Simulation summary

Q: What does PET-OMat-S (machine-learned potential) give for monoclinic AuHgPbP2 in Cm, no. 8 (remark: without LO-TO splitting)?
A: The top zone-centre optical mode is 473 cm⁻¹.

Task: estimate the PBE result for cubic BaCd3S4 in Pm-3m, no. 221 (remark: without LO-TO splitting).
Answer: top zone-centre optical mode 320 cm⁻¹

Task: estimate the rev-vdW-DF2 result for nisbite (nickel diantimonide) (remark: without LO-TO splitting).
Answer: top zone-centre optical mode 231 cm⁻¹

Task: estimate the PET-OMat-S (machine-learned potential) result for tetragonal PbGeC2 in P-4m2, no. 115 (-2% strain applied along the [110] axis) (remark: without LO-TO splitting).
Answer: top zone-centre optical mode 618 cm⁻¹

Task: estimate the ADP (force field) result for monoclinic ZrNb7 in P2/m, no. 10 (remark: without LO-TO splitting).
Answer: top zone-centre optical mode 190 cm⁻¹

Q: What does rigid-ion Morse (force field) give for tetragonal ordered Ba0.8Sr0.2O in I4/mmm, no. 139 (remark: without LO-TO splitting)?
A: The top zone-centre optical mode is 456 cm⁻¹.

Task: estimate the PBE result for B2 TiRu in Pm-3m (remark: without LO-TO splitting).
Answer: top zone-centre optical mode 220 cm⁻¹

Task: estimate the MACE-MPA-0 (machine-learned potential) result for cubic MgLu2Ta in Fm-3m, no. 225 (remark: without LO-TO splitting).
Answer: top zone-centre optical mode 159 cm⁻¹

Task: estimate the PBEsol result for orthorhombic BaPbPBr in Pmm2, no. 25 (remark: without LO-TO splitting).
Answer: top zone-centre optical mode 263 cm⁻¹

Q: What does PBEsol give for tetragonal YSc2BN4 in I4/mmm, no. 139 (remark: without LO-TO splitting)?
A: The top zone-centre optical mode is 901 cm⁻¹.

Q: What does SevenNet-0 (machine-learned potential) give for trigonal Fe3Co2Pd in P-3m1, no. 164 (remark: without LO-TO splitting)?
A: The top zone-centre optical mode is 275 cm⁻¹.

Task: estimate the GFN1-xTB (tight binding) result for AlB7As8 in P-6m2 (remark: without LO-TO splitting).
Answer: top zone-centre optical mode 852 cm⁻¹

Q: What does PET-OMAD-S (machine-learned potential) give for tetragonal In6P3As2Sb in P-4m2, no. 115 (remark: without LO-TO splitting)?
A: The top zone-centre optical mode is 309 cm⁻¹.

Q: What does PET-OMAD-S (machine-learned potential) give for GeSi3 in P2/m (+1% uniaxial strain along [100], other dimensions held) (remark: without LO-TO splitting)?
A: The top zone-centre optical mode is 483 cm⁻¹.
When Si0.75Ge0.25 (diamond-type random alloy, Fd-3m) is measured, the highest zone-centre phonon is 502 cm⁻¹ (film, 300 K, Raman scattering).

Task: estimate the SevenNet-l3i5 (machine-learned potential) result for cubic ordered BaZr0.5Hf0.5O3 in Fm-3m, no. 225 (remark: without LO-TO splitting).
Answer: top zone-centre optical mode 787 cm⁻¹

Q: What does PBE give for zinc-blende CdTe in F-43m (remark: without LO-TO splitting)?
A: The top zone-centre optical mode is 131 cm⁻¹.
Experiment gives CdTe (F-43m) a highest zone-centre phonon of 141 cm⁻¹ (Raman scattering).

Q: What does SevenNet-0 (machine-learned potential) give for TlAlZr2O6 in Amm2 (remark: without LO-TO splitting)?
A: The top zone-centre optical mode is 822 cm⁻¹.

Task: estimate the PBEsol result for rhombohedral ordered Mg0.5Cd0.5S in R3m, no. 160 (remark: without LO-TO splitting).
Answer: top zone-centre optical mode 335 cm⁻¹

Task: estimate the PBE result for cubic strontium titanate (remark: without LO-TO splitting).
Answer: top zone-centre optical mode 509 cm⁻¹
When SrTiO3 (Pm-3m) is measured, the highest zone-centre phonon is 546 cm⁻¹ (cubic perovskite, earlier experimental reports).

Task: estimate the PET-OMat-S (machine-learned potential) result for zinc-blende AlP in F-43m (+1.6% biaxial strain in the (001) plane) (remark: without LO-TO splitting).
Answer: top zone-centre optical mode 420 cm⁻¹
Measurements on unstrained AlP (zincblende, F-43m) find a zone-centre TO phonon of 439.4 cm⁻¹ (single crystal).

Q: What does PBEsol give for orthorhombic Si5CGe4 in Imm2, no. 44 (ε_biax = +1.5% in the (001) plane, all other strains zero) (remark: without LO-TO splitting)?
A: The top zone-centre optical mode is 709 cm⁻¹.

Q: What does PBEsol give for Ba2CaTi3O9 in P-3m1 (remark: without LO-TO splitting)?
A: The top zone-centre optical mode is 788 cm⁻¹.

Task: estimate the LDA result for PbSnO3 in Amm2 (+2.25% biaxial strain in the (010) plane, other dimensions held) (remark: without LO-TO splitting).
Answer: top zone-centre optical mode 594 cm⁻¹

Task: estimate the r2SCAN result for monoclinic Ga2Al2SnO8 in C2/m, no. 12 (remark: without LO-TO splitting).
Answer: top zone-centre optical mode 850 cm⁻¹

Task: estimate the PBE result for rhombohedral InLuO3 in R32, no. 155 (remark: without LO-TO splitting).
Answer: top zone-centre optical mode 574 cm⁻¹

Q: What does RPBE+D3 give for tetragonal GaBP2 in P-4m2, no. 115 (constrained to the AlBP2 lattice) (remark: without LO-TO splitting)?
A: The top zone-centre optical mode is 669 cm⁻¹.

Task: estimate the PET-MAD-S 1.6 (machine-learned potential) result for monoclinic Sc3GaP4 in Cm, no. 8 (remark: without LO-TO splitting).
Answer: top zone-centre optical mode 357 cm⁻¹

Q: What does PET-MAD-S 1.6 (machine-learned potential) give for rock-salt TiN in Fm-3m (+4.5% shear strain between [001] and [110]) (remark: without LO-TO splitting)?
A: The top zone-centre optical mode is 538 cm⁻¹.

Task: estimate the PBEsol result for orthorhombic Na4TiP2O9 in Cmme, no. 67 (-1% strain applied along the [001] axis) (remark: without LO-TO splitting).
Answer: top zone-centre optical mode 1161 cm⁻¹

Q: What does PET-OMAD-S+D3(BJ) (machine-learned potential) give for monoclinic ordered Cd0.5Hg0.5S0.25Te0.75 in Pm, no. 6 (remark: without LO-TO splitting)?
A: The top zone-centre optical mode is 264 cm⁻¹.

Task: estimate the GFN1-xTB (tight binding) result for wurtzite boron phosphide (+1.5% strain applied along the [11-20] axis) (remark: without LO-TO splitting).
Answer: top zone-centre optical mode 783 cm⁻¹
In the lab, unstrained BP (zinc blende, F-43m) shows a highest zone-centre phonon of 794 cm⁻¹ (300 K, Raman scattering).

Q: What does PBE give for alpha-Zr in P63/mmc (+2.25% shear strain between [0001] and [1-100]) (remark: without LO-TO splitting)?
A: The top zone-centre optical mode is 151 cm⁻¹.